- cubic HfNb₂Mo intermetallic (F-43m): r2SCAN density 10.58 g/cc, formation energy with respect to competing phases 117 meV per atom, cohesive energy 6.17 eV per atom, total DOS at the Fermi energy 1.40 per eV per atom
- trigonal Ge₂Te₃ (P-31m): rev-vdW-DF2 density 5.43 g/cc, formation energy with respect to competing phases 105 meV per atom, total DOS at the Fermi energy 0.06 per eV per atom
- rhombohedral Th₂CN (R-3m): r2SCAN total magnetic moment per atom 0.00 Bohr magnetons per atom
- rhombohedral thallium nickel manganese oxide Tl₂NiMn₂O₆ (R-3): the RPA on the spins' coupling (on r²SCAN+U's orbitals) E_AFM − E_FM (RPA) -27 meV per magnetic atom
- rhombohedral sodium barium antimonide Na₄BaSb₂ (R-3m): HSE06 computed band gap E_g 1.42 eV
- triclinic Na₂Cu₂Si₄O₁₁·2H₂O (P-1): r²SCAN+rVV10 mean atomic volume 10.7 Å³ per atom; vs expt.: volume = 10.85 Å³/atom (293 K, diffraction)
- monoclinic sodium manganese titanium sulfide Na₂MnTiS₄ (P2/m): HSE06 computed minimum direct band gap 0.53 eV, density 3.03 g/cc, formation energy with respect to competing phases 21 meV per atom
- Heusler VFe₂Si: r2SCAN elastic shear modulus 132 GPa, modulus of elasticity in tension 326 GPa
- orthorhombic cesium copper bromide CsCu₂Br₃ (Cmcm): derived from G0W0@HSE06 E_g(G0W0) − E_g(HSE06) 0.46 eV
- Pd5InAs (P4/mmm): r²SCAN+rVV10 mean atomic volume 15.9 Å³ per atom
- trigonal Mg₃ZrCu₈ intermetallic (P3m1): r2SCAN total magnetic moment per atom 0.00 Bohr magnetons per atom
- rhombohedral mercury cadmium telluride HgCdTe₂ (R3m): derived from DFT (r²SCAN) r²SCAN bandgap before the G₀W₀ correction 0.20 eV
- β-iron disilicide: r2SCAN bulk modulus K 197 GPa; vs expt.: bulk modulus = 243.5 GPa
- alpha-diarsenic tritelluride (C2/m): r²SCAN+rVV10 heat of formation -0.01 eV per atom; vs expt.: formation enthalpy = -9 kcal/mol (298 K)
- HfVI6 (P-31m): r²SCAN+D4 density 5.33 g/cc
- InSn2Sb (I-42d): the relaxation of a second structure type (r²SCAN+rVV10) computed change in the Kohn–Sham gap on adopting the α-NaFeO₂ structure type 0.00 eV, volume change on transformation to the α-NaFeO₂-type structure -19.8 %
- (312) tetragonal Zn₅TeSe₄ surface (I-4): r²SCAN+rVV10 surface energy 0.52 J/m²
- Sr2Fe2Sn2N (C2/m): r2SCAN maximum local magnetic moment 2.50 μB, μ_0M 0.00 T, absolute value of the spin polarization at E_F 0.00 %, min(E_non-FM) − E_FM -354 meV per magnetic atom
- Ni3In (Pm-3m): r2SCAN elastic shear modulus 77 GPa, modulus of elasticity in tension 201 GPa
- tetragonal barium ruthenium boride BaRuB (P4/nmm): vdW-DF3-opt2 mean atomic volume 25.5 Å³ per atom
- monoclinic Be₂Si₂As₃P (C2): r2SCAN heat of formation -0.33 eV per atom
- MgCdFe4O8 (F-43m): r²SCAN+U heat of formation -1.81 eV per atom
- BaSr2Sb2O8 (R-3m): r2SCAN bulk modulus K 80 GPa
- (10-12) trigonal MgAs₂O₆ surface (P-31m): r2SCAN valence band maximum below the vacuum level 7.73 eV
- inverse Heusler CoFe₂Ge: r2SCAN total magnetic moment per atom 1.47 Bohr magnetons per atom; vs expt.: saturation moment per atom = 1.25 μB (polycrystal, 5 K, SQUID magnetometry at 5 T)
- (011) monoclinic gallium aluminum nitride GaAl₃N₄ surface (Pm): r2SCAN surface energy 2.28 J/m²
- orthorhombic titanium vanadium oxide TiVO₄ (C222₁): r²SCAN+U maximum local magnetic moment 0.81 μB, μ_0M 0.17 T, min(E_non-FM) − E_FM 1 meV per magnetic atom
- half-Heusler MgLiAs: r2SCAN heat of formation -0.90 eV per atom
- rhombohedral magnesium nickel oxide MgNi₄O₈ (R-3m): G0W0@HSE06 G0W0/HSE06 lowest spin-allowed direct bandgap 2.65 eV, CBM exchange splitting (G0W0, HSE06 starting point) 0.00 eV, E_g (G0W0/HSE06) 2.65 eV, valence band edge spin splitting (HSE06+G0W0) 0.00 eV
- Sr2BN2Cl (Pnma): diffusion Monte Carlo on cohesion (with LDA's fixed nodes, against r²SCAN) DMC correction to E_coh -0.01 eV per atom
- Ti2NbAl5 (I4/mmm): r2SCAN mean atomic volume 15.9 Å³ per atom
- tetragonal FeAl (iron monoaluminide) (P4/mmm): revTPSS heat of formation -0.29 eV per atom; vs expt.: FeAl (B2, Pm-3m): formation enthalpy = -50 kJ/mol, or -0.26 eV/atom